Computed values

## B2 TiOs in Pm-3m
PBE+D3 results
volume: 14 Å³/atom
experiment: volume = 14.61 Å³/atom (diffraction)

## wittichenite BiCu3S3, structure relaxed at the r²SCAN level
B3LYP results
calculated band gap: 2.1 eV
experiment: band gap = 1.2 eV (wittichenite)

## KSi2P3 in C2/c
BLYP results
volume: 24 Å³/atom
experiment: volume = 22.44 Å³/atom (296 K, diffraction)

## β-triniobium octabromide
RPBE results
remark: it relaxed far from the starting structure
calculated least direct gap: 0.46 eV
experiment: optical gap = 0.37 eV (layer-dimerized low-temperature phase, single crystal, FTIR transmission spectroscopy)

## rhombohedral titanium trifluoride
PBE+D3 results
net moment: 0.2 μB/atom

## monoclinic NaV2O4 in C2/c, No. 15
HSE06+D3 results
calculated least direct gap: 1.49 eV

## orthorhombic BaFe2Se3 in Pnma, No. 62
r2SCAN0 results
energy of formation: -1.3 eV/atom

## orthorhombic Bi2ZnB2O7 (bismuth zinc oxyborate) in Pba2, No. 32
r2SCANh results
energy of formation: -1.9 eV/atom

## B1 ytterbium arsenide
rev-vdW-DF2 results
net moment: 0.0 μB/atom

## cubic Pd2ZrGa in Fm-3m, No. 225
vdW-DF-cx results
volume: 16 Å³/atom

## rock-salt ytterbium monosulfide
vdW-DF3-opt2 results
remark: the same as without the splitting, since it is a metal in vdW-DF3-opt2
highest phonon at Γ with LO-TO splitting: 233 cm⁻¹
experiment: zone-centre LO phonon = 272 cm⁻¹ (300 K)

## hexagonal graphite (carbon)
revPBE+D3 results
volume: 8 Å³/atom
experiment: volume = 8.82 Å³/atom (diffraction)

## monoclinic CaCuP2O7 in P21/c, No. 14
r2SCANh results
volume: 12 Å³/atom
experiment: volume = 11.77 Å³/atom (diffraction)

## monoclinic GaTe in C2/m
revPBE results
remark: it relaxed far from the starting structure
volume: 45 Å³/atom
experiment: volume = 29.94 Å³/atom (diffraction)

## orthorhombic Cs2Hg3S4 in Ibam, No. 72
PBE0 results
energy of formation: -0.7 eV/atom

## Ti2AlN in P63/mmc
vdW-DF2 results
longitudinal speed of sound: 8.27 km/s
transverse speed of sound: 5.07 km/s
Debye temperature: 695 K
experiment: longitudinal speed of sound = 8700 m/s (211 MAX phase), transverse speed of sound = 5.328 km/s (polycrystal, resonant ultrasound spectroscopy), Debye temperature = 740 K (211 MAX phase, from elastic constants)

## hcp yttrium in P63/mmc, No. 194
revPBE results
isotropic shear modulus: 25.7 GPa
isotropic Young's modulus: 63.3 GPa
isotropic Poisson's ratio: 0.232
elastic constant C11: 74.7 GPa
elastic constant C12: 24.3 GPa
elastic constant C13: 19.6 GPa
experiment: shear modulus = 25.8 GPa (hcp), Young's modulus = 64.8 GPa (hcp), Poisson's ratio = 0.258 (hcp), C11 = 77.9 GPa (295 K, measured values compiled by Hearmon), C12 = 28.5 GPa (hcp, single crystal, 350 K), C13 = 20 GPa (hexagonal, single crystal, 298 K)

## HfRh3 in Pm-3m
MS2 results
volume: 15 Å³/atom
experiment: volume = 14.96 Å³/atom (diffraction)

## trigonal BiTeI (bismuth telluroiodide) in P3m1, No. 156
revTPSS results
lattice constant a: 4.357 Å
lattice constant c: 7.286 Å
experiment: a = 4.339 Å

## tetragonal KBH4 (potassium borohydride) in P42/nmc, No. 137
r2SCAN0 results
energy of formation: -0.5 eV/atom
experiment: KBH4 (cubic, Fm-3m): formation enthalpy = -227 kJ/mol, or -0.392 eV/atom

## orthorhombic LaNiC2 (lanthanum nickel carbide) in Amm2, No. 38
r2SCANh results
energy of formation: -0.4 eV/atom

## Fe2BP3O12 in P63/m
DFT (PBEsol) results
remark: in its own antiferromagnetic order
net moment: 0.0 μB/atom

## rock-salt LaTe in Fm-3m
BEEF-vdW results
isotropic shear modulus: 21.5 GPa
isotropic Young's modulus: 56.7 GPa
isotropic Poisson's ratio: 0.318
elastic constant C11: 134 GPa
elastic constant C12: 11.1 GPa
elastic constant C13: 11.1 GPa

## cubic ReSi (rhenium monosilicide) in P213, No. 198
r2SCAN+D4 results
volume: 13 Å³/atom
experiment: volume = 13.61 Å³/atom (diffraction)